Calculated properties

Measurements on undoped Lu2Si2O7 (C2/m) find an optical gap of 7.15 eV (10 K, exciton peak in synchrotron VUV luminescence excitation). When a Ni-for-Si substitution (NiSi) in C-type Lu2Si2O7 (1 in 6) is calculated with PBEsol, the calculated widest gap in the density of states around E_F is 2.769 eV and the calculated electronic gap between occupied and empty levels is 0.079 eV.